| compound | space group | case | functional | remark | result | experiment |
|---|---|---|---|---|---|---|
| Hg2MgSeTe2 | Cm | - | DFT (r2SCAN) | without LO-TO splitting | top optical phonon 280 cm⁻¹ | - |
| Nb2V3Fe | R-3m | - | DFT (r2SCAN) | - | lowest optical phonon at the zone centre (negative if imaginary) 142.3 cm⁻¹ | - |
| Ge2N2O | Cmc21 | +2% uniaxial strain along [010] | DFT-PBEsol | - | static permittivity 7.7 | - |
| Y2RuNiZn | Imm2 | - | PBEsol+DMFT | - | largest lasting moment of a d shell in the paramagnet 0.061 μB; largest instantaneous moment of a d shell 1.446 μB; mass enhancement of the quasiparticles 1.127 | - |
| LaY2LuO6 | P3m1 | - | hybrid DFT (HSE06) | - | computed smallest direct gap 5.834 eV; hole mass (harmonic mean over directions) 1.185 m_e; shear modulus (Hill average) 38.63 GPa; Young's modulus (Hill average) 106.4 GPa; elastic constant C11 238.5 GPa; elastic constant C12 151.2 GPa | - |
| 1T-TaSe2 | - | +1% uniaxial deformation along [1-100] | r²SCAN+rVV10 | - | volume 22.2 Å³ per atom | unstrained TaSe2 (P63/mmc): volume 21.67 Å³/atom (diffraction) |
| BaSrAuAg | F-43m | - | DFT-PBEsol | - | bulk modulus 36 GPa | - |
| AgAlS2 | P3m1 | - | DFT (r2SCAN) | - | lowest optical phonon at the zone centre (negative if imaginary) 34.46 cm⁻¹ | - |
| Ba3TiSe5 | I4/mcm | - | DFT-PBEsol | - | computed smallest direct gap 0.938 eV | - |
| LaZrSbO6 | P312 | - | PET-MAD-S 1.6 (machine-learned potential) | without LO-TO splitting | top optical phonon 649 cm⁻¹ | - |
| Ta4Mo3 | P6/mmm | - | DFT (r2SCAN) | - | density of states within about 0.2 eV of the Fermi level 0.887 states/eV per atom | - |
| Ag3NbS2TeSe | Cm | -2% equibiaxial strain in (001) | r²SCAN+D3(BJ)-ATM | - | mean electronic relative permittivity 5.631; long-wavelength refractive index (mean over directions) 2.373 | - |
| Ba2SrMgO | P4/mmm | - | SevenNet-0 (machine-learned potential) | - | bulk modulus 33 GPa | - |
| Gd2S3-type Sc2O3 | Pnma | - | MACE-MPA-0 (machine-learned potential) | - | energy of formation -3.53 eV per atom | Sc2O3 (Ia-3): formation enthalpy -455.4 kcal/mol (298 K) |
| Sc2AlN3 | Pmmm | - | DFT (r2SCAN) | - | hole mass (harmonic mean over directions) 0.355 m_e | - |
| ZnGeP2 | P-4m2 | +1% equibiaxial strain in (001) | DFT-PBEsol | without LO-TO splitting | top optical phonon 370 cm⁻¹ | unstrained ZnGeP2 (I-42d): highest zone-centre phonon 399 cm⁻¹ (optical phonon spectroscopy) |
| CoZn2 | P-3m1 | - | PET-OMat-S (machine-learned potential) | - | lowest optical phonon at the zone centre (negative if imaginary) 85.94 cm⁻¹ | - |
| Ag2CdSnSTe3 | Cm | -2% uniaxial strain along [010] | r²SCAN+rVV10 | - | volume 30.5 Å³ per atom | - |
| ZrCuAl2 | P4/mmm | - | DFT (LDA) | - | density of states within about 0.2 eV of the Fermi level 0.386 states/eV per atom; mean Fermi velocity 5.482 10⁵ m/s | - |
| Cd3ZnSe4 | R3m | - | HSE12s | - | volume 27.4 Å³ per atom | - |
| MnBeZn2O4 | I-42m | - | SevenNet-l3i5 (machine-learned potential) | - | shear modulus (Hill average) 48.34 GPa; Young's modulus (Hill average) 129.4 GPa; elastic constant C11 184.3 GPa; elastic constant C12 118.6 GPa; elastic constant C13 115.9 GPa; elastic constant C33 145.5 GPa | - |
| RbNaS | F-43m | - | HLE17 | - | computed smallest direct gap 3.442 eV | - |
| Ba2ZrPbO6 | Fm-3m | +0.5% uniaxial deformation along [111] | DFT (r2SCAN) | - | lattice constant a 8.489 Å; density 7.264 g/cm³; mean distance to the nearest neighbour 2.275 Å; shortest distance from Ba to its first shell of neighbours 2.995 Å; longest distance from Ba to its first shell of neighbours 3.009 Å; mean transverse strain -0.136 % | - |
| HfNbZnIn | P4mm | - | DFT (r2SCAN) | - | lowest optical phonon at the zone centre (negative if imaginary) 92.67 cm⁻¹ | - |